Calculated properties

| compound | space group | system | functional | remark | volume [A^3/atom] | measured |
|---|---|---|---|---|---|---|
| Ba2SrY3Ag3Sn3 | Imm2, No. 44 | -1% biaxial strain in the (100) plane | SevenNet-l3i5 (machine-learned potential) | - | 29.6 | - |
| HfTiCu | P4/nmm, No. 129 | -1.5% biaxial strain in the (110) plane | r²SCAN | - | 16.6 | - |
| BaIn2O4 | P21/m, No. 11 | -1.6% biaxial strain in the (100) plane | GGA-PBEsol | - | 15.3 | unstrained BaIn2O4 (P21/c): volume 14.68 Å³/atom (diffraction) |
| MnLi3Zn4 | P4/mmm, No. 123 | - | MACE-MPA-0 (machine-learned potential) | - | 14.7 | - |
| Fe4CoSn2 | R-3m, No. 166 | at 12 GPa | r²SCAN | - | 13.1 | - |
| BaCaMnO4 | Fmm2, No. 42 | - | PET-OMat-S (machine-learned potential) | - | 14.0 | - |
| Sr2Ca2SiGe | Imma, No. 74 | -1.5% biaxial strain in the (001) plane | GGA-PBEsol | - | 29.9 | - |
| In3AlNAs3 | P3m1, No. 156 | - | LDA | - | 22.8 | - |
| ZrRuMnAl | F-43m, No. 216 | -1.6% uniaxial strain along [001] | LDA | - | 14.2 | - |
| Sn4NO | I41md, No. 109 | - | r²SCAN | - | 23.4 | - |
| Ba4Hf3S10 | I4/mmm | - | r²SCAN | - | 25.9 | - |
| C7H4F2Se | P21/m, No. 11 | - | HSE06+D3(BJ) | - | 13.7 | - |
| Cu2GeP2 | I-42d, No. 122 | - | r²SCAN | - | 16.3 | - |
| InGaSSe | Pmn21, No. 31 | +1% biaxial strain in the (001) plane | GGA-PBEsol | doubtful: it relaxed to a cell whose proportions differ from the given one's by over 8% | 22.9 | - |
| VFeAu4 | Cmmm, No. 65 | - | r²SCAN | doubtful | 16.4 | - |
| AlMo5 | Cmmm, No. 65 | -0.75% biaxial strain in the (010) plane | GGA-PBEsol | - | 15.1 | - |